Calculated properties

* Ti3Co3NiPtAl2 (Cm), -3.6% uniaxial strain along [010], other dimensions held: PBEsol magnetic moment 0.08 μB/atom
* HfFe4Pd (F-43m, #216): PBEsol (remark: without LO-TO splitting) highest zone-center phonon 370 cm-1
* monoclinic TbHO2: HSE06 magnetic moment 1.50 μB/atom
* Ag5Al7 (Amm2, #38): EAM (force field) (remark: doubtful: it relaxed to a cell whose proportions differ from the given one's by over 8%) lowest optical phonon at the zone centre (negative if imaginary) 53.82 cm⁻¹
* SrAg6Si2 (P4/mmm): PET-OMAD-S (machine-learned potential) shear modulus (Hill average) 30.80 GPa, Young's modulus (Hill average) 82.81 GPa, elastic constant C11 129.7 GPa, elastic constant C12 46.10 GPa, elastic constant C13 84.00 GPa, elastic constant C33 119.1 GPa
* RbZn4P3 (R-3m, #166): PBEsol volume 20.1 Å³/atom [experimental value: RbZn4P3 (P4/mmm): volume = 20.74 Å³/atom (200 K, diffraction)]
* lithium metaarsenite (LiAsO2) (P4/nmm, #129): rev-vdW-DF2 (remark: doubtful) hole mass (harmonic mean over directions) 0.326 m_e
* Bi2O2S (Pnnm): DD-r2SCANH onset of strong absorption (10 per μm) 2.699 eV, reflectance at 589 nm 31.57 %, refractive index at 589 nm 3.564, extinction coefficient at 589 nm 0.002, refractive index at 193 nm 1.769, extinction coefficient at 193 nm 2.627
* Ca4Ir4Si3Ge (R3, #146): HSE06 density of states within about 0.4 eV of the Fermi level 0.467 states/eV per atom
* Ca2SnPbAsP (P4mm, #99), +1% (001) biaxial strain: HISS density of states within about 0.2 eV of the Fermi level 0.200 states/eV per atom, energy relative to the unstrained cell 2.068 meV/atom, mean in-plane stress, positive in tension 1.180 GPa
* ScIn3N4 (P-43m, #215): PBEsol calculated band gap 1.12 eV
* ZnSnGePAs (P1, #1): optB86b-vdW volume 22.3 Å³/atom
* BaAl2ZrO6 (R32, #155), using the BaAl2TiO6 cell parameters: HSE06 calculated band gap 4.54 eV
* BiTlF6 (Fm-3m), -1.2% uniaxial strain along [001]: HSE06 density 5.130 g/cm³, mean distance to the nearest neighbour 2.164 Å, shortest distance from F to its first shell of neighbours 2.136 Å, longest distance from F to its first shell of neighbours 2.253 Å, mean transverse strain 0.154 %
* tungsten (W) (Fd-3m, #227), +1.5% (001) biaxial strain: r2SCAN density of states within about 0.2 eV of the Fermi level 1.274 states/eV per atom, energy relative to the unstrained cell 2.710 meV/atom, mean in-plane stress, positive in tension 2.122 GPa
* K2AuAgTe2 (C2/m): PET-OMat-S (machine-learned potential) lowest optical phonon at the zone centre (negative if imaginary) 15.93 cm⁻¹